Computed values

- tin thiohypodiphosphate (Sn2P2S6) (space group #7): r²SCAN+rVV10 atomic volume 23.4 Å3/atom; vs expt.: volume 22.86 Å³/atom (diffraction)
- Zn4PS2Br (space group #31): DFT-HSE06 computed band gap with SOC 2.74 eV, E_compound − E_competing phases 16 meV per atom